Benchmark for CaMoO3 (Pnma)

Density
- calculated, vdW-DF3-opt2: 5.22 g/cm³
- calculated, PBE: 5.09 g/cm³
- calculated, HSE06: 5.17 g/cm³
- calculated, r2SCAN+rVV10: 5.21 g/cm³
- calculated, r2SCAN+U: 5.1 g/cm³
- calculated, r2SCAN+U+rVV10: 5.14 g/cm³
- calculated, r2SCANh: 5.17 g/cm³
- calculated, r²SCAN: 5.16 g/cm³
- calculated, PBEsol: 5.28 g/cm³
- experiment: 5.171 g/cm³ (perovskite type, X-ray cell volume)

Thermal expansion at 300 K
- calculated, r2SCAN+U, quasi-harmonic to first order: 7.8 10⁻⁶/K
- calculated, r2SCAN+U: 8 10⁻⁶/K
- experiment: 11 10⁻⁶/K (perovskite, 300 to 1273 K, oxygen-deficient, in air, N2 or H2)

Volume
- calculated, vdW-DF3-opt2: 11.71 Å³/atom
- calculated, HSE06: 11.82 Å³/atom
- calculated, PBE: 12.02 Å³/atom
- calculated, r2SCAN+U+rVV10: 11.89 Å³/atom
- calculated, r2SCANh: 11.82 Å³/atom
- calculated, r2SCAN+U: 11.99 Å³/atom
- calculated, r2SCAN+rVV10: 11.74 Å³/atom
- calculated, r²SCAN: 11.84 Å³/atom
- calculated, PBEsol: 11.58 Å³/atom
- experiment: 11.84 Å³/atom (diffraction)

Formation energy
- calculated, HSE06: -2.426 eV/atom
- calculated, r²SCAN: -2.614 eV/atom
- calculated, r2SCAN+rVV10: -2.667 eV/atom
- calculated, r2SCAN+U: -2.631 eV/atom
- calculated, PBE: -2.355 eV/atom
- calculated, vdW-DF3-opt2: -2.598 eV/atom
- calculated, r2SCAN+U+rVV10: -2.649 eV/atom
- calculated, r2SCANh: -2.619 eV/atom
- calculated, PBEsol: -2.457 eV/atom
- experiment: -1238 kJ/mol, or -2.566 eV/atom (formation enthalpy)